* Ta4VFe5 [P4/mmm, no. 123]: BEEF-vdW (remark: doubtful: it includes the strain energy of another functional's geometry) formation energy per atom -0.13 eV/atom
* Ti3Mo2C2N3 [R3m], at 5 GPa: r²SCAN electronic density of states near the Fermi level (within about 0.2 eV) 0.473 states/eV per atom
* B4N2PSb [Cm, no. 8], (100)-plane biaxial strain: -2%: r2SCAN+rVV10 electronic density of states near the Fermi level (within about 0.2 eV) 0.101 states/eV per atom, average in-plane stress (σxx + σyy)/2 (tensile > 0) -8.116 GPa
* Ba6InAu [I4/mmm]: r²SCAN mean atomic volume 50.5 A^3/atom
* MgSiO3 post-perovskite, (001)-plane biaxial strain: -1%: rigid-ion Morse (force field) mean atomic volume 8.6 A^3/atom; vs observed: unstrained MgSiO3 (Pbca): volume = 10.39 Å³/atom (diffraction)
* gamma-TiAl [P4/mmm]: BLYP electronic density of states near the Fermi level (within about 0.2 eV) 0.926 states/eV per atom, average Fermi velocity 3.597 10⁵ m/s
* NbMnGaC [P-6m2, no. 187]: TM magnetic moment 0.30 Bohr magnetons per atom
* TaZrW2C4 [P2/m, no. 10]: r²SCAN formation energy per atom -0.40 eV/atom
* C12H16CdN2Te8 [C2/m, no. 12]: TM (remark: doubtful: it includes the strain energy of another functional's geometry) formation energy per atom 0.20 eV/atom
* HfSi5N8 [I-4, no. 82]: GFN1-xTB (tight binding) mean atomic volume 11.0 A^3/atom
* Ca6CTeCl6 [P4/mmm, no. 123]: PET-OMat-S (machine-learned potential) lowest optical phonon frequency at Γ (imaginary shown as negative) -148.0 1/cm
* Ta4AlPb [I422, no. 97]: HSE computed VBM–CBM gap 0.00 eV
* Li8Pb [I4/mmm, no. 139]: DFT-LDA formation energy per atom -0.16 eV/atom
* FeCoGa [I4mm, no. 107]: PBEsol+DMFT maximum dynamically screened moment of a d shell in the paramagnetic state 1.737 μ_B, largest instantaneous d-shell magnetic moment 2.280 μ_B
* Ag3TaSSe3 [R3m, no. 160]: GGA-PBEsol elastic modulus C13 21.20 GPa, elastic modulus C33 40.76 GPa, elastic modulus C44 17.68 GPa, polycrystalline Poisson's ratio ν (Hill average) 0.294, longitudinal acoustic velocity (polycrystalline average) 2.738 km/s, isotropic aggregate VS 1.479 km/s
* normal spinel MgAl2O4, uniaxially strained by +1.5% along [111]: HSE06+BSE reflectivity at 589 nm 7.859 %, optical constant n at 589 nm 1.779; vs observed: unstrained MgAl2O4 (spinel, Fd-3m): refractive index = 1.72 (visible light)